| Formula | Symmetry | Case | measured | Theory | Result |
|---|---|---|---|---|---|
| CuNaSe | No. 194 | - | - | DFT-HSE06 | computed band-gap energy 1.22 eV |
| Br<sub>4</sub>HfI<sub>2</sub>Zr<sub>2</sub> | No. 8 | - | - | rev-vdW-DF2 | density 6.44 g/cm³; energy above the convex hull of competing phases 32 meV per atom |
| AuK2As | Cmcm, orthorhombic | - | - | DFT-r2SCAN | static dielectric constant 11.9 |
| PaAs | Fm-3m | - | - | DFT-PBEsol | PBEsol (∂P/∂T)_V at 300 K 2.31 MPa/K; abs(mean α<sub>L</sub>) (PBEsol, 300 K) 6.2 ppm/K |
| Cu<sub>2</sub>Li<sub>2</sub>Na<sub>2</sub>Se<sub>3</sub> | No. 107 | temperature: 300 | - | self-consistent phonons (a learned potential corrected by r2SCAN, on DFT's structure as the potential relaxed it when warm) | lowest static phonon frequency in the supercell at 300 K (SCPH, r2SCAN-corrected potential) 17 cm-1; static ω of the softest cell-doubling phonon (T = 300 K, SCPH, r²SCAN-corrected ML potential) 20 cm-1; static frequency of the lowest Γ-point optical phonon at 300 K from SCPH with an r2SCAN-corrected potential 27 cm-1; lowest optical ω<sub>static</sub>(Γ), if polar (SCPH, 300 K, r2SCAN-corrected MLP) 27 cm-1; σ^A (300 K, SCPH, r²SCAN-corrected ML potential) 0.42; SCPH volume V at T = 300 K with an interatomic potential corrected to the r2SCAN level 18.86 A^3/atom |
| NASICON-type LiO<sub>12</sub>P<sub>3</sub>Ti<sub>2</sub> | - | - | - | r2SCAN+rVV10 | maximum n⁷p²/(ρv) for Brillouin scattering 58.7 10⁻⁹ m² s/kg; pressure dependence of the mean index of refraction d⟨n⟩/dP 0.49 10⁻³ per GPa; maximum stress-optic coefficient 6.8 per TPa; largest longitudinal-mode acousto-optic figure of merit 0.75 10⁻¹⁵ s³/kg |
| AuO<sub>2</sub>Tl | No. 63 | - | - | DFT-r2SCAN | electron DOS mass 0.63 m_0; lightest principal electron mass 0.30 m_0; maximum directional electron effective mass 1.40 m_0; interband spacing to the next-higher band at the electron band edge 1.56 eV; density of states effective mass of holes m<sub>dh</sub> 4.70 m_0; smallest principal effective mass of holes 2.57 m_0 |
| BrN<sub>3</sub>Pb | No. 62 | - | - | DFT-HSE06 | computed band-gap energy 3.51 eV |
| AsH<sub>3</sub>O<sub>3</sub> | No. 146 | - | - | r2SCAN+rVV10 | density 2.68 g/cm³; energy above the convex hull of competing phases 22 meV per atom; crystal binding energy relative to isolated atoms 3.79 eV/atom |
| IP<sub>21</sub>Rb<sub>4</sub> | No. 63 | - | - | r2SCAN+rVV10 | maximum n⁷p²/(ρv) for Brillouin scattering 1965 10⁻⁹ m² s/kg; pressure dependence of the mean index of refraction d⟨n⟩/dP 81.95 10⁻³ per GPa; maximum stress-optic coefficient 47.75 per TPa; largest longitudinal-mode acousto-optic figure of merit 286.3 10⁻¹⁵ s³/kg |
| PTa<sub>2</sub> | No. 58 | - | - | DFT-r2SCAN | magnetic moment per atom 0.00 Bohr magnetons per atom |
| Ga<sub>3</sub>HMo<sub>2</sub>Ti<sub>3</sub> | No. 193 | - | - | PBEsol, Reuss's bound at 300 K | PBEsol Reuss bulk modulus K<sub>R</sub> at 300 K 161.1 GPa |
| Cs<sub>3</sub>F<sub>4</sub>Tl | No. 221 | - | - | r2SCAN+rVV10 | average volume per atom 25.0 A^3/atom |
| LiSe<sub>3</sub>Sn<sub>2</sub> | No. 63 | - | - | r2SCAN+rVV10 | heat of formation -0.69 eV/atom |
| RhSbTh | No. 160 | - | - | DFT-r2SCAN | magnetic moment per atom 0.00 Bohr magnetons per atom |
| BrHSi | No. 59 | - | - | r2SCAN+D4 | average volume per atom 23.9 A^3/atom |
| Cs<sub>2</sub>GeSe<sub>4</sub> | No. 12 | - | - | r2SCAN+rVV10 | electron band mass 0.97 m_0 |
| Cl<sub>5</sub>Cs<sub>2</sub>Pd | No. 123 | - | - | r2SCAN+rVV10 | heat of formation -1.61 eV/atom |
| K<sub>2</sub>NbO<sub>6</sub>Sb | No. 139 | - | - | G0W0 with spin-orbit coupling | computed band-gap energy 4.08 eV |
| CuYb | No. 63 | - | CuYb (Pnma): volume 23.21 Å³/atom (diffraction) | DFT-r2SCAN | average volume per atom 21.5 A^3/atom |
| cubic perovskite CdF<sub>3</sub>Rb | - | - | - | DFT-r2SCAN | heat of formation -2.71 eV/atom |
| HO<sub>4</sub>Rb<sub>2</sub>Ta | No. 1 | - | - | DFT-r2SCAN | average volume per atom 15.0 A^3/atom |
| CaF<sub>6</sub>Ti | No. 148 | - | - | DFT-r2SCAN | heat of formation -3.91 eV/atom |
| Br<sub>2</sub>Cl<sub>4</sub>Cu<sub>3</sub>Ga | No. 157 | - | - | r2SCAN+D4 | magnetic moment per atom 0.00 Bohr magnetons per atom |
| HgO<sub>6</sub>Sn<sub>2</sub>Sr | No. 31 | - | - | DFT-r2SCAN | magnetic moment per atom 0.00 Bohr magnetons per atom |
| Li<sub>6</sub>O<sub>7</sub>Zr<sub>2</sub> | No. 15 | - | - | evGW0 from r2SCAN | E<sub>g</sub>^dir (evGW₀) 6.95 eV |
| CsNb<sub>6</sub>Se<sub>8</sub> | No. 147 | - | - | r2SCAN+rVV10 | majority-minus-minority spin polarisation of the current 0.0 %; root-mean-square Fermi speed ⟨v_F²⟩^(1/2) 4.68 10⁵ m/s; ħω_p (minimum over directions) 0.35 eV; resistivity–MFP product 57.7 10⁻¹⁶ Ω m²; resistivity times electron mean free path along the axis where the product is smallest 19.7 10⁻¹⁶ Ω m²; plasma frequency maximized over polarization directions 3.43 eV |
| I<sub>6</sub>Li<sub>2</sub>Sn | No. 162 | - | - | r2SCAN+rVV10 | electron band mass 0.53 m_0 |
| AsBeCaF | No. 129 | - | - | Boltzmann equation in r2SCAN | lattice thermal conductivity (κ<sub>xx</sub> + κ<sub>yy</sub> + κ<sub>zz</sub>)/3 at 300 K (r2SCAN, BTE) 9.88 W/m-K |
| AlCu<sub>2</sub>Y<sub>2</sub> | No. 65 | - | - | DFT-r2SCAN | majority-minus-minority spin polarisation of the current 0.0 % |
| CNb | No. 166 | - | CNb (Fm-3m): density 7.6 g/cm³ (given as specific gravity); CNb (NaCl type, Fm-3m): cohesive energy 8.31 eV per atom | DFT-r2SCAN | density 7.49 g/cm³; energy above the convex hull of competing phases 190 meV per atom; crystal binding energy relative to isolated atoms 7.47 eV/atom; total density of states (TDOS) at E<sub>F</sub> 0.43 per eV per atom |
| CsCuS<sub>2</sub>Zn | No. 119 | - | - | r2SCAN+rVV10 | static dielectric constant 10.2 |